DFT results

At the DFT (LDA) level, tetragonal AgCuIn2Te4 in I-42m, tetragonal (under biaxial strain of +1% in the (001) plane) shows a volume of 30.7 Å³/atom.
According to PET-OMat-S (machine-learned potential), In3AlNAs3 in Cm (remark: without LO-TO splitting) has a top optical phonon of 449 cm-1.
According to hybrid DFT (HSE06), orthorhombic KCd2InSe2S2 in Fmm2, orthorhombic has a calculated smallest direct gap of 1.887 eV.
At the DFT (r2SCAN) level, trigonal Hf3ZrCN3 in P3m1, trigonal shows a resistivity from phonons at 300 K (in the basal plane) of 35.08 μΩ cm, a resistivity from phonons at 300 K (along c) of 15.91 μΩ cm, an electron-phonon coupling constant λ of 0.501 and an electrons' mean free path at 300 K of 6.517 nm.
At the TM level, tetragonal Na2LiSbS4 in P-42m, tetragonal shows a mean electron mass of 0.73 m_e.
According to hybrid DFT (HSE06), tetragonal LuCoBN in P4/nmm, tetragonal has a volume of 10.6 Å³/atom.
At the hybrid DFT (HSE06) level, NiAs-type MgTe shows a calculated smallest direct gap of 2.704 eV. In experiments on MgTe (F-43m), the band gap is 3.5 eV (quoted in the Experimental column of Table 1).
According to r2SCAN0+SOC, tetragonal CsRbH2Br4 in I422, tetragonal has a calculated smallest direct gap of 6.483 eV.
At the r2SCAN+rVV10 level, tetragonal Sr2IrCoSi2 in P-4m2, tetragonal shows a calculated band gap of 0.00 eV.
At the PET-OMat-S (machine-learned potential) level, orthorhombic WMoPt2 in Pmmm, orthorhombic shows a volume of 15.5 Å³/atom.
According to SOGGA, orthorhombic In4P3Sb in Amm2, orthorhombic (under biaxial strain of -0.75% in the (100) plane) has a calculated band gap of 0.00 eV.
At the SevenNet-0 (machine-learned potential) level, orthorhombic Ba4SeTe3 in Cmmm, orthorhombic (+1.6% equibiaxial strain in (001), other strain components zero) shows an energy relative to the unstrained cell of 2.869 meV/atom and a mean in-plane stress, positive in tension of 0.540 GPa.
According to DFT (PBEsol), trigonal Ba3Cu2Cd2As4 in P-3m1, trigonal (remark: doubtful: the gap is so narrow that the bands may be crossed or inverted) has a calculated band gap of 0.13 eV.
According to PET-MAD-S 1.6+D3(BJ) (machine-learned potential), rhombohedral In7P3AsSb3 in R3m, rhombohedral has a shear modulus (Hill average) of 24.19 GPa, a Young's modulus (Hill average) of 63.21 GPa, an elastic constant C11 of 90.00 GPa, an elastic constant C12 of 37.87 GPa, an elastic constant C13 of 32.96 GPa and an elastic constant C33 of 103.0 GPa.
At the HISS level, cubic LiPd2In in Fm-3m, cubic shows a lowest optical phonon at the zone centre (negative if imaginary) of 118.3 cm⁻¹.
At the DFT (r2SCAN) level, Li2TlAlSe4 in I-4 (-3% biaxial strain in the (001) plane, other dimensions held) shows a lowest optical phonon at the zone centre (negative if imaginary) of 55.31 cm⁻¹, a mean electronic relative permittivity of 5.978 and a long-wavelength refractive index (mean over directions) of 2.445.
According to PET-OMat-S (machine-learned potential), tetragonal Mg3Hg3S4Se2 in P4mm, tetragonal has an energy of formation of -0.61 eV/atom.
According to optB88-vdW, triclinic LaNiO4 in P-1, triclinic has a density of states within about 0.2 eV of the Fermi level of 0.517 states/eV per atom, a spin polarisation near the Fermi level of -82.88 % and a largest spin moment on one atom of 0.511 μB.
At the rVV10 level, Pt2SSe3 in P-3m1 (remark: without LO-TO splitting) shows a top optical phonon of 297 cm-1.
According to optPBE-vdW, rhombohedral Ge2BiSbSe6 in R3, rhombohedral (remark: doubtful: the gap is so narrow that the bands may be inverted) has a mean electron mass of 0.10 m_e.
According to mBEEF, trigonal KAlMo2O8 in P-3m1, trigonal has an energy of formation of -2.55 eV/atom.
According to DFT (PBEsol), anti-CdCl2-type Y2C (under biaxial strain of +0.8% in the (0001) plane) (remark: without LO-TO splitting) has a top optical phonon of 386 cm-1.
At the rev-vdW-DF2 level, orthorhombic Ta2HfMoP4 in Pmm2, orthorhombic shows a density of states within about 0.2 eV of the Fermi level of 0.233 states/eV per atom.
At the DFT (r2SCAN) level, monoclinic Sb2Se2BrCl in Pm, monoclinic (remark: doubtful: it includes the strain energy of another functional's geometry) shows an energy of mixing from SbSeCl and SbSeBr in the P3m1 structure of 0.467 meV/atom.